Computed values

## SrYScTe4 (space group P2/m)
QSGW results
calculated Eg: 1.59 eV

## Ge2SnTe4 (space group C2/m, #12)
PBEsol results
calculated Eg: 0.00 eV

## B35 iron monogermanide
LAK results
calculated Eg: 0.00 eV
experimental value: band gap 0 eV (hexagonal kagome (CoSn type), metallic, no gap)

## WVNbTi (space group F-43m, #216)
HSE06 results
calculated Eg: 0.00 eV

## Ti2CN (space group Pmmn, #59)
LDA results
calculated Eg: 0.00 eV

## SnPdLa (space group P-6m2, #187)
r²SCAN+SOC results
calculated Eg: 0.00 eV

## Pt2SnS4Se2 (space group P3m1, #156), +3% uniaxial strain along [1-100], other dimensions held
HSE06+D3(BJ) results
calculated Eg: 0.67 eV

## Cr4C5 (space group I4/m, #87)
HSE06 results
calculated Eg: 0.00 eV

## Rb2Au2Se3S (space group Amm2)
M11 results
calculated Eg: 5.84 eV

## Zr2Nb2CN3 (space group Cmmm)
optB88-vdW results
calculated Eg: 0.00 eV

## LiNbPtZn (space group F-43m)
HSE06 results
calculated Eg: 0.90 eV

## LaPtIn3 (space group Fmm2)
HSE06 results
calculated Eg: 0.00 eV

## zinc monoxide (space group P6_3mc, #186), +1% biaxial strain in the (11-20) plane, other dimensions held
GW (G0W0@r²SCAN) results
calculated Eg: 2.15 eV
experimental value: ZnO (phase not stated): band gap 3.4 eV (intrinsic, undoped)

## InPOTeSe2 (space group P1, #1)
DD-RSH-CAM results
calculated Eg: 2.66 eV

## GaK2F5 (space group P4/mmm, #123)
LDA results
calculated Eg: 5.79 eV

## ZnPbSe2 (space group Cm, #8), on the lattice of CdZnSe2
DSH results
calculated Eg: 2.04 eV